Compound & Space group & Case & experiment & Theory & Remark & Calculated band-gap energy [eV] \\
\hline
Hf$_6$Co$_4$SiGe$_5$ & Cm, monoclinic & - & - & r2SCAN & - & 0.00 \\
FeNi$_5$Ga$_2$ (100) & I4/mmm, tetragonal & t$_{film}$ = 7.3 Å & - & HSE06 & - & 0.00 \\
Co$_6$LiZnGa$_4$ & I4/mmm, tetragonal & - & - & HSE06 & - & 0.00 \\
CuAsSe$_2$ & Pnma, orthorhombic & 2D form, 1 layer thick & - & HSE06+D3(BJ) & - & 0.50 \\
Co$_4$Pt$_3$Ni (010) & Immm, orthorhombic & t$_{film}$ = 5.6 Å & - & HSE06 & - & 0.00 \\
Nb2In5 & - & (100) film, about 10 Å thick & - & HSE06 & - & 0.00 \\
Pt$_3$Pd$_7$ (100) & C2/m, monoclinic & t$_{film}$ = 6.9 Å & - & HSEsol & - & 0.00 \\
FeAl$_6$Si$_2$ (10-10) & P-62m, hexagonal & t$_{film}$ = 5.8 Å & - & LDA & - & 0.00 \\
MgLaZn (10-10) & P-62m, hexagonal & t$_{film}$ = 19.1 Å & - & r2SCAN+SOC & - & 0.00 \\
Ag2TeS2Se & Cmc21 & (010) surface, 8.4 Å film & - & HSE06 & - & 2.23 \\
Mn$_3$Sn & Fm-3m, cubic & - & Mn3Sn (P63/mmc): band gap 0 eV (a metal, no gap) & LDA & not the ground state & 0.00 \\
Hf$_3$S$_3$Se$_2$Te & Cm, monoclinic & - & - & rev-vdW-DF2 & - & 0.00 \\
Ir2RhCo3 & P3m1 & (11-20) surface, 7.9 Å film & - & HSE06 & - & 0.00 \\
Ta3MnRu2 & - & (110) film, about 9 Å thick, with V for the outermost Mn & - & HSE06 & - & 0.00 \\
TaO$_2$I & Cmcm, orthorhombic & 2D form, N = 2 layers & - & SCAN & - & 0.97 \\
MoCo2Pt & - & (100) film, about 7 Å thick & - & PBEsol+DMFT & - & 0.00 \\
InAs & P4$_2$/mnm, tetragonal & - & InAs (F-43m): band gap 0.36 eV & HSE12s+SOC & - & 0.44 \\
RuRh2Ga3 & P-3m1 & (10-10) surface, 7.3 Å film & - & HSE06 & - & 0.00 \\
ZrW$_2$Cr$_3$N$_6$ & P312, trigonal & - & - & r2SCAN & - & 0.00 \\
ScZr$_2$In$_3$ (100) & Cmmm, orthorhombic & t$_{film}$ = 8.8 Å & - & HSE12+SOC & - & 0.00 \\
zircon-type YbVO$_4$ & - & - & optical gap 3.79 eV (at an unstated temperature, by optical absorption, on a single crystal) & PBEsol & 4f levels left out & 2.86 \\
GeO$_2$ & C2/m, monoclinic & - & GeO2 (rutile, P42/mnm): band gap 4.6 eV & PBEsol & - & 2.22 \\
TiSnS$_3$Se (110) & Imm2, orthorhombic & t$_{film}$ = 5.0 Å & - & HSE06 & - & 0.00 \\
Rh$_3$BSn & P4/mbm, tetragonal & - & - & HSE06 & - & 0.00 \\